At the LDA level, AlNbCo6 (P4/mmm) shows a density of states N(E) averaged over approximately E_F ± 0.2 eV of 1.287 states/eV per atom, a spin polarization near E_F of -19.97 % and a largest atomic spin magnetic moment of 0.569 Bohr magnetons. According to r²SCAN, cubic TiNi₂Au (No. 225) has a formation energy from the elements of -0.28 eV/atom. At the LDA level, hexagonal Ni₆As₂P (No. 174) shows a density of states N(E) averaged over approximately E_F ± 0.2 eV of 0.661 states/eV per atom. According to PBEsol, hexagonal LiNa₂CuS₂ (No. 187) has a C33 of 41.92 GPa and a C44 of 20.03 GPa. At the PBEsol level, a sheet of Mg2Cd2I5Cl3 (+1% biaxial strain in its plane) shows an EA of 4.00 eV. According to PET-OMat-S (machine-learned potential), tetragonal CaFe₂PbO₆ (No. 123) has a polycrystalline shear modulus in the Voigt-Reuss-Hill approximation of 76.20 GPa, an E_Hill of 191.8 GPa, a C11 of 224.1 GPa, a C12 of 86.06 GPa, a C13 of 87.40 GPa and a C33 of 221.3 GPa. In experiments on K (Im-3m), the volume is 71.77 Å³/atom (66 K, diffraction). At the rev-vdW-DF2 level, bcc K shows an atomic volume of 73.6 A^3/atom. At the PBEsol level, rhombohedral ordered Sc₀.₇₅Al₀.₂₅N (No. 166) shows an atomic volume of 10.5 A^3/atom.